First-principles data

At the HSE06@PBE level, ordered Ba0.25Ca0.75O (C2/m, no. 12) shows a theoretical energy band gap of 4.7 eV. According to r²SCAN, AlTi4SiC2 (Pm, no. 6) (pressure: 5 GPa) has a theoretical energy band gap of 0.0 eV. According to PBE0@PBE, Sn2GeSeTe2 (P21/m, no. 11) (remark: doubtful: the step to a band edge, which was taken from another method's bands, may not hold here) has a theoretical energy band gap of 0.9 eV. At the HSE level, Pb4SSeTe2 (Pmm2) shows a theoretical energy band gap of 0.9 eV. At the r²SCAN level, Ta5Ge3 (I4/mcm, no. 140) ((001) biaxial strain, ε_∥ = +1%, ε_⊥ = 0) shows a theoretical energy band gap of 0.0 eV. As measured, unstrained Ta5Ge3 (α, I4/mcm) has a band gap of 0 eV (metallic, no gap). At the GLLB-SC level, pyrochlore indium digermanate shows a theoretical energy band gap of 3.4 eV. Experiment gives In2Ge2O7 (C2/m) a band gap of 4.43 eV. At the r²SCAN level, lead(II) zirconate (PbZrO3) (Pm-3m, no. 221) (at the lattice parameters of PbTiO3) shows a theoretical energy band gap of 2.9 eV. At the r²SCAN level, Zn2GeSiN4 (P21) (+6.75% shear strain between [001] and [010]) shows a theoretical energy band gap of 3.0 eV. According to optB86b-vdW, ordered Zr0.5Ti0.5Ge (Pmma, no. 51) has a theoretical energy band gap of 0.0 eV. According to GGA-PBE, Pd5Co2Fe3 (C2/m, no. 12) (+0.8% (100) biaxial strain) has a theoretical energy band gap of 0.0 eV. At the r²SCAN level, ordered GaP0.5As0.25Sb0.25 (Cm, no. 8) shows a theoretical energy band gap of 0.2 eV. At the PBE0@PBE level, SiCO4 (C2, no. 5) (pressure: 7.5 GPa) shows a theoretical energy band gap of 7.7 eV. At the GGA-PBEsol level, Ni2La2Mg (P4/mbm, no. 127) ((001) biaxial strain, ε_∥ = +2%, ε_⊥ = 0) shows a theoretical energy band gap of 0.0 eV. According to HSE06@PBE, 2H-AuAlO2 (P63/mmc) (+0.5% biaxial strain in the (0001) plane) has a theoretical energy band gap of 1.6 eV. According to r²SCAN, Hf (P6/mmm) has a theoretical energy band gap of 0.0 eV. Measurements on Hf (P63/mmc) find a band gap of 0 eV (a metal, no gap). At the HSE06+D3(BJ) level, CuInSn2P4 (I-4) (+2.4% uniaxial strain along [001]) shows a theoretical energy band gap of 0.9 eV. According to GGA-PBEsol, perovskite-type Rh3GdB (+3% shear deformation between [110] and [001]) has a theoretical energy band gap of 0.0 eV. In the lab, unstrained Rh3GdB (Pm-3m) shows a band gap of 0 eV (metallic, no gap). At the LDA level, molybdenum diphosphide (MoP2) (Cmc21, no. 36) (+3% shear deformation between [100] and [010]) shows a theoretical energy band gap of 0.0 eV. Experiment gives unstrained MoP2 (orthorhombic Cmc21) a band gap of 0 eV (metallic, no gap). At the PBE0@PBE level, Hf2PbSrO6 (Pmm2, no. 25) (+3% (001) biaxial strain) shows a theoretical energy band gap of 5.1 eV. According to HSE, a 2D form of SnZnBr6 has a theoretical energy band gap of 3.2 eV. According to GW (G₀W₀@PBE), ordered W0.5Mo0.5S1.5Se0.5 (P3m1, no. 156) has a theoretical energy band gap of 1.4 eV. At the GW (G₀W₀@PBE) level, Bi2Te2S (R-3m, no. 166) shows a theoretical energy band gap of 0.3 eV. In the lab, it shows a band gap of 0.22 eV (polycrystal, from the Seebeck coefficient against temperature). According to SCAN, polar orthorhombic hafnium(IV) oxide (Pca21, no. 29) (uniaxial strain ε = +1.6% along [010]) has a theoretical energy band gap of 4.8 eV. In experiments on unstrained HfO2 (phase not stated), the band gap is 5.8 eV (approximate value). According to GLLB-SC, wurtzite aluminium antimonide (+2.4% (11-20) biaxial strain) has a theoretical energy band gap of 1.7 eV. Experiment gives unstrained AlSb (sphalerite, F-43m) a band gap of 1.6 eV (298 K). According to LDA, hexagonal tungstia (P6/mmm, no. 191) has a theoretical energy band gap of 0.5 eV. Experimentally, WO3 (hexagonal, P6/mmm) has a band gap of 2.74 eV (nanostructure, UV-vis diffuse reflectance). At the PBE0@PBE level, InGaO3 (R32) shows a theoretical energy band gap of 3.9 eV. When InGaO3 (β-Ga2O3 type, C2/m) is measured, the band gap is 3.3 eV (approximate). At the RPBE+D3 level, PbSiCl6 (C2, no. 5) (uniaxial strain ε = +2.4% along [100]) shows a theoretical energy band gap of 3.6 eV. According to HSE06@PBE, Tl2SrPbI6 (C2/m) has a theoretical energy band gap of 3.1 eV. At the LDA level, ordered Si0.5Ge2.5N4 (Pm, no. 6) (+1.5% (001) biaxial strain) shows a theoretical energy band gap of 2.4 eV. According to GGA-PBE, MnCaF4 (I4/mcm, no. 140) ((001) biaxial strain, ε_∥ = +2.4%, ε_⊥ = 0) has a theoretical energy band gap of 2.1 eV. According to r²SCAN, Ti6GaPb (P-6m2) (+3% uniaxial strain along [11-20]) has a theoretical energy band gap of 0.0 eV. At the GGA-PBEsol level, Sc7AlN8 (C2/m) (+1.5% uniaxial strain along [010], other dimensions held) shows a theoretical energy band gap of 0.0 eV.